Simulation summary

According to r²SCAN, Ga4B6O15 (R3, No. 146) has an elastic constant (C11) of 129 GPa, an elastic constant (C12) of 47.4 GPa, an elastic constant (C13) of 74.4 GPa, an elastic constant (C33) of 340 GPa, an elastic constant (C44) of 75.2 GPa and an elastic constant (C14) of -13.6 GPa.
At the r²SCAN level, Cs2LiVO4 (Cmc21) shows an elastic constant (C11) of 83.8 GPa, an elastic constant (C12) of 17.7 GPa, an elastic constant (C13) of 15.1 GPa, an elastic constant (C22) of 45.4 GPa, an elastic constant (C23) of 19.8 GPa and an elastic constant (C33) of 64.9 GPa.
At the r²SCAN level, PtScTaO6 (P42nm) shows an elastic constant (C11) of 271 GPa, an elastic constant (C12) of 206 GPa, an elastic constant (C13) of 173 GPa, an elastic constant (C33) of 443 GPa, an elastic constant (C44) of 91.8 GPa and an elastic constant (C66) of 212 GPa.
According to r²SCAN, half-Heusler TiNiGe has an elastic constant (C11) of 269 GPa, an elastic constant (C12) of 106 GPa and an elastic constant (C44) of 104 GPa.
At the r²SCAN+rVV10 and r²SCAN level, Bi2GeSe4 (R3m) shows an elastic constant (C11) of 85.5 GPa, an elastic constant (C12) of 26.7 GPa, an elastic constant (C13) of 20.7 GPa, an elastic constant (C33) of 36.4 GPa, an elastic constant (C44) of 23.0 GPa and an elastic constant (C14) of 11.4 GPa.
According to r²SCAN, Ga3AsS3 (Cm, No. 8) has an elastic constant (C44) of 33.5 GPa, an elastic constant (C55) of 20.4 GPa, an elastic constant (C66) of 18.7 GPa, an elastic constant (C15) of -2.5 GPa, an elastic constant (C25) of 2.6 GPa and an elastic constant (C35) of -13.3 GPa.
According to r²SCAN, CsNbB2O6 (Pmn21) has an elastic constant (C11) of 164 GPa, an elastic constant (C12) of 31.3 GPa, an elastic constant (C13) of 33.2 GPa, an elastic constant (C22) of 84.7 GPa, an elastic constant (C23) of 25.9 GPa and an elastic constant (C33) of 96.8 GPa.
According to r²SCAN+rVV10 and r²SCAN, BaCaMgSb2 (Cmc21) has an elastic constant (C44) of 18.3 GPa, an elastic constant (C55) of 26.8 GPa and an elastic constant (C66) of 38.5 GPa.
According to r²SCAN+rVV10 and r²SCAN, Ag3VSeS3 (R3m, No. 160) has an elastic constant (C11) of 39.9 GPa, an elastic constant (C12) of 20.0 GPa, an elastic constant (C13) of 22.4 GPa, an elastic constant (C33) of 28.0 GPa, an elastic constant (C44) of 13.8 GPa and an elastic constant (C14) of 6.4 GPa.
According to r²SCAN, Rb2LiVO4 (Cmc21) has an elastic constant (C11) of 84.6 GPa, an elastic constant (C12) of 20.6 GPa, an elastic constant (C13) of 17.8 GPa, an elastic constant (C22) of 53.5 GPa, an elastic constant (C23) of 27.7 GPa and an elastic constant (C33) of 75.4 GPa.
At the r²SCAN level, Cu2MgSiSeS3 (Cm, No. 8) shows an elastic constant (C46) of -0.2 GPa.
According to r²SCAN+rVV10 and r²SCAN, NbOI3 (C2, No. 5) has an elastic constant (C44) of 10.6 GPa, an elastic constant (C55) of 5.9 GPa, an elastic constant (C66) of 8.9 GPa, an elastic constant (C15) of 1.7 GPa, an elastic constant (C25) of 0.3 GPa and an elastic constant (C35) of -0.8 GPa.
At the r²SCAN level, GeSiON2 (P21) shows an elastic constant (C46) of 33.8 GPa.
According to r²SCAN+U and HSE06, NaDyNiWO6 (P2_1, No. 4) has an elastic constant (C46) of -0.6 GPa.
According to r²SCAN, LaYZn2As2O2 (P4mm, No. 99) has an elastic constant (C11) of 183 GPa, an elastic constant (C12) of 36.2 GPa, an elastic constant (C13) of 43.7 GPa, an elastic constant (C33) of 109 GPa, an elastic constant (C44) of 17.0 GPa and an elastic constant (C66) of 44.7 GPa.
At the r²SCAN level, Lu(CH3ON)2(HCO2)3 (C2, No. 5) shows an elastic constant (C44) of 14.5 GPa, an elastic constant (C55) of 12.5 GPa, an elastic constant (C66) of 23.9 GPa, an elastic constant (C15) of 0.9 GPa, an elastic constant (C25) of -0.4 GPa and an elastic constant (C35) of -1.4 GPa.
At the r²SCAN level, Y3Sb5O12 (I-43m, No. 217) shows an elastic constant (C11) of 147 GPa, an elastic constant (C12) of 34.3 GPa and an elastic constant (C44) of 41.9 GPa.
According to r²SCAN, CaIn2SnO6 (R3) has an elastic constant (C11) of 269 GPa, an elastic constant (C12) of 139 GPa, an elastic constant (C13) of 103 GPa, an elastic constant (C33) of 215 GPa, an elastic constant (C44) of 65.1 GPa and an elastic constant (C14) of 6.6 GPa.
At the r²SCAN level, rhombohedral perovskite KNbO3 shows an elastic constant (C11) of 235 GPa, an elastic constant (C12) of 88.7 GPa, an elastic constant (C13) of 62.3 GPa, an elastic constant (C33) of 232 GPa, an elastic constant (C44) of 32.1 GPa and an elastic constant (C14) of -35.2 GPa.
According to r²SCAN+rVV10 and r²SCAN, Y2In2SeS3 (P3m1, No. 156) has an elastic constant (C11) of 80.5 GPa, an elastic constant (C12) of 27.7 GPa, an elastic constant (C13) of 26.8 GPa, an elastic constant (C33) of 87.7 GPa, an elastic constant (C44) of 22.5 GPa and an elastic constant (C14) of -0.8 GPa.
At the r²SCAN+rVV10 and r²SCAN level, HgGeSe (P3m1, No. 156) shows an elastic constant (C11) of 54.4 GPa, an elastic constant (C12) of 16.2 GPa, an elastic constant (C13) of 16.9 GPa, an elastic constant (C33) of 20.9 GPa, an elastic constant (C44) of 2.2 GPa and an elastic constant (C14) of -3.5 GPa.
According to r²SCAN+rVV10 and r²SCAN, Cd8Te7Se (F-43m, No. 216) has an elastic constant (C11) of 54.5 GPa, an elastic constant (C12) of 38.7 GPa and an elastic constant (C44) of 19.6 GPa.
According to r²SCAN+rVV10 and r²SCAN, AgInTeSe (I2_12_12_1, No. 24) has an elastic constant (C44) of 17.3 GPa, an elastic constant (C55) of 17.6 GPa and an elastic constant (C66) of 19.7 GPa.
At the r²SCAN level, Ba3B6O11F2 (P2_1, No. 4) shows an elastic constant (C44) of 64.6 GPa, an elastic constant (C55) of 56.1 GPa, an elastic constant (C66) of 44.5 GPa, an elastic constant (C15) of 22.5 GPa, an elastic constant (C25) of 9.1 GPa and an elastic constant (C35) of 5.7 GPa.
At the r²SCAN+rVV10 and r²SCAN level, SrS2O6 (R3, No. 146) shows an elastic constant (C11) of 31.1 GPa, an elastic constant (C12) of 21.2 GPa, an elastic constant (C13) of -1.5 GPa, an elastic constant (C33) of 14.6 GPa, an elastic constant (C44) of 2.1 GPa and an elastic constant (C14) of -1.2 GPa.
According to r²SCAN, SrCaTi2Ge2O10 (P2_1, No. 4) has an elastic constant (C11) of 191 GPa, an elastic constant (C12) of 72.9 GPa, an elastic constant (C13) of 62.8 GPa, an elastic constant (C22) of 271 GPa, an elastic constant (C23) of 77.0 GPa and an elastic constant (C33) of 205 GPa.
At the r²SCAN+rVV10 and r²SCAN level, Rb2HgSnTe4 (I-42m, No. 121) shows an elastic constant (C11) of 33.7 GPa, an elastic constant (C12) of 12.8 GPa, an elastic constant (C13) of 10.3 GPa, an elastic constant (C33) of 48.1 GPa, an elastic constant (C44) of 10.8 GPa and an elastic constant (C66) of 11.2 GPa.
According to r²SCAN, alpha-ZnP2 has an elastic constant (C11) of 126 GPa, an elastic constant (C12) of 56.4 GPa, an elastic constant (C13) of 49.3 GPa, an elastic constant (C33) of 135 GPa, an elastic constant (C44) of 49.0 GPa and an elastic constant (C66) of 67.0 GPa. Experimentally, it has a C11 of 102.1 GPa (by ultrasound, on a single crystal), a C12 of 30.76 GPa (single crystal, ultrasonic velocities), a C33 of 115.7 GPa (by ultrasound, on a single crystal), a C44 of 42.85 GPa (single crystal, ultrasonic velocities) and a C66 of 52.1 GPa (by ultrasound, on a single crystal).
According to r²SCAN, Cu2HgSiTeS3 (Cm) has an elastic constant (C11) of 128 GPa, an elastic constant (C12) of 34.4 GPa, an elastic constant (C13) of 56.6 GPa, an elastic constant (C22) of 103 GPa, an elastic constant (C23) of 60.8 GPa and an elastic constant (C33) of 88.9 GPa.
According to r²SCAN+rVV10 and r²SCAN, CuMgInTe3 (Cm, No. 8) has an elastic constant (C11) of 78.3 GPa, an elastic constant (C12) of 27.3 GPa, an elastic constant (C13) of 34.0 GPa, an elastic constant (C22) of 75.9 GPa, an elastic constant (C23) of 36.3 GPa and an elastic constant (C33) of 69.2 GPa.
According to r²SCAN, Mg4P6N12S (I-43m) has an elastic constant (C11) of 232 GPa, an elastic constant (C12) of 114 GPa and an elastic constant (C44) of 94.8 GPa.
According to r²SCAN, wurtzite-derived Mg2SbN3 (Cmc21) has an elastic constant (C44) of 68.3 GPa, an elastic constant (C55) of 66.0 GPa and an elastic constant (C66) of 63.1 GPa.